FeCuP (P4/nmm); r2SCAN+SOC; electronic density of states near the Fermi level (within about 0.2 eV) 0.446 states/eV per atom
Lu₂C₃N₆ (R3̄c); r²SCAN (remark: without LO-TO splitting); ω_max(Γ) 2275 cm⁻¹; vs experiment: highest zone-centre phonon = 2080 cm⁻¹ (infrared)